DFT-HSE06 predicts that cubic O1 Zn1 [F-43m] has a calculated smallest direct gap of 2.377 eV. In the lab, it shows a band gap of 3.27 eV (zinc blende). PET-OMAD-S (machine-learned potential) predicts that tetragonal As4 Mg1 Na4 Zn3 [I-42m] has a formation energy of -0.46 eV per atom. DFT-PBE gives wurtzite SiGe [P6_3mc] (-2.4% biaxial strain parallel to (0001)) a hole mass (harmonic mean over directions) of 0.190 m_e. DFT-PBEsol gives rhombohedral In1 Na1 O2 [R-3m] (+3.6% biaxial strain parallel to (0001)) a transverse speed of sound in a polycrystal of 3.063 km/s and an elastic Debye temperature of 429.6 K. DFT-PBEsol predicts that B11 TiCu has a density of states within about 0.2 eV of the Fermi level of 0.598 states/eV per atom, a mean Fermi velocity of 3.828 10⁵ m/s, a shear modulus (Hill average) of 68.31 GPa, a Young's modulus (Hill average) of 177.2 GPa, an elastic constant C11 of 197.2 GPa and an elastic constant C12 of 118.3 GPa. Measurements on TiCu (amorphous) find a Young's modulus of 98.1 GPa. DFT (LDA) gives tetragonal Al2 Cu1 Ir1 [P4/mmm] a lowest optical phonon at the zone centre (negative if imaginary) of 121.9 cm⁻¹. DFT-PBEsol gives trigonal Hg1 S2 Zn1 [P3m1] an elastic constant C13 of 48.40 GPa, an elastic constant C33 of 128.8 GPa, an elastic constant C44 of 19.73 GPa, a Poisson's ratio (Hill average) of 0.350, a longitudinal speed of sound in a polycrystal of 3.936 km/s and a transverse speed of sound in a polycrystal of 1.890 km/s. DFT-PBE predicts that NiSi2 [Fm-3m] has a density of states within about 0.2 eV of the Fermi level of 0.304 states/eV per atom, a mean Fermi velocity of 6.914 10⁵ m/s, a Drude plasma energy (mean over directions) of 5.670 eV and a resistivity times mean free path, ρλ (mean over directions) of 12.45 10⁻¹⁶ Ω m². Experiment gives it a plasma energy of 4.6 eV (Drude fit to optical constants). SCAN gives alpha-quartz SiO2 a calculated smallest direct gap of 6.746 eV. In experiments on SiO2 (P42/mnm), the optical gap is 8.75 eV (single crystal, 290 K, optical absorption threshold). DFT-PBE predicts that Pt2Al3 [P-3m1] has a formation energy of -0.99 eV per atom. Experiment gives Pt2Al3 (P-3m1) a formation enthalpy of -475 kJ/mol (quoted from the de Boer and Pretorius compilations). PBE0 predicts that rock-salt BaS (+0.75% biaxial strain parallel to (111)) has a calculated smallest direct gap of 4.144 eV. In the lab, unstrained BaS (NaCl type, Fm-3m) shows a smallest direct gap of 3.94 eV (single crystal, 2 K, direct gap at X point). DFT-r2SCAN gives B2 RhAl [Pm-3m] a Drude plasma energy (mean over directions) of 4.983 eV and a resistivity times mean free path, ρλ (mean over directions) of 17.35 10⁻¹⁶ Ω m². DFT (LDA) predicts that trigonal C2 Si1 Ti1 [P3m1] (-1% uniaxial deformation along [0001]) has a hole mass (harmonic mean over directions) of 0.291 m_e, an energy relative to the unstrained cell of 0.394 meV/atom and a uniaxial stress, positive in tension of -0.995 GPa. PET-OMAD-S (machine-learned potential) gives wurtzite CdO [P6_3mc] a bulk modulus of 102 GPa. Experimentally, CdO (Fm-3m) has a bulk modulus of 140 GPa. DFT-PBEsol predicts that cubic P1 Rh2 [Fm-3m] has a calculated band gap of 0.00 eV. In the lab, it shows a band gap of 0 eV (C1, a metal, no gap). DFT-PBEsol predicts that wurtzite InAs [P63mc] has a volume of 28.2 Å³ per atom. As measured, InAs (F-43m) has a volume of 27.79 Å³/atom (diffraction). CHGNet 0.3.0 (machine-learned potential) predicts that Te1 Zn1 (+0.5% biaxial strain parallel to (111)) has an energy relative to the unstrained cell of 0.206 meV/atom and a mean in-plane stress, positive in tension of 0.239 GPa. DFT-PBEsol gives MgZn2O3 [I4/mmm] a lattice constant a of 3.009 Å, a lattice constant c of 12.73 Å, a density of 5.854 g/cm³, a mean distance to the nearest neighbour of 2.117 Å, a shortest distance from O to its first shell of neighbours of 2.109 Å and a longest distance from O to its first shell of neighbours of 2.131 Å. DFT-PBEsol gives Ni3P [P6322] a formation energy of -0.18 eV per atom. Experimentally, Ni3P (I-4) has a formation enthalpy of -52.57 kcal/mol (298 K). PET-OMAD-S (machine-learned potential) predicts that hexagonal Ag2O [P-3m1] has a volume of 13.7 Å³ per atom. Measurements on Ag2O (Pn-3m) find a volume of 17.50 Å³/atom (diffraction). HSE06@PBE gives wurtzite BN (+1.6% biaxial strain in (11-20), no Poisson relaxation) a calculated smallest direct gap of 9.761 eV. As measured, BN (hexagonal (h-BN), P63/mmc) has a smallest direct gap of 6.45 eV (film, doped, 300 K, photocurrent excitation spectroscopy). DFT-PBEsol gives Be [P63/mmc] (+1.2% uniaxial strain along [0001]) (remark: doubtful) a phonon-limited resistivity at 300 K of 3.6 μΩ cm. Experimentally, unstrained Be (α hcp, P63/mmc) has a resistivity of 4 μΩ cm (293 K). DFT-PBEsol predicts that trigonal In1 N2 Sc1 [P3m1] has a shear modulus (Hill average) of 46.82 GPa, a Young's modulus (Hill average) of 126.3 GPa, an elastic constant C11 of 224.4 GPa, an elastic constant C12 of 124.1 GPa and an elastic constant C13 of 106.7 GPa. MACE-MPA-0 (machine-learned potential) gives rhombohedral Ga2 Zn3 [R-3m] a volume of 17.6 Å³ per atom. PET-OMAD-S (machine-learned potential) predicts that cubic P1 S3 Y4 [Pm-3m] has a formation energy of -2.08 eV per atom. DFT-PBEsol gives GaYN2 [P-4m2] a volume of 14.5 Å³ per atom. DFT-PBEsol gives cubic Hg4 S1 Se3 [P-43m] a volume of 28.1 Å³ per atom. DFT-r2SCAN gives RhPtAl2 [P4/mmm] an elastic constant C44 of 102.3 GPa. AM05 gives zinc-blende ZnS (at p = 4.5 GPa) a hole mass (harmonic mean over directions) of 0.378 m_e. Experimentally, ZnS (zincblende, F-43m) at ambient pressure has a hole mass of 0.59 m_e (300 K). HSE06@PBE predicts that rosiaite-type PbSb2O6 (+1% biaxial strain parallel to (0001)) has a calculated smallest direct gap of 3.336 eV. r2SCAN+D3(BJ) gives HfTiC [R3m] a formation energy of -0.76 eV per atom. DFT-r2SCAN predicts that tetragonal Ag1 Mo1 [P4/nmm] has a density of states within about 0.2 eV of the Fermi level of 0.755 states/eV per atom and a mean Fermi velocity of 4.204 10⁵ m/s.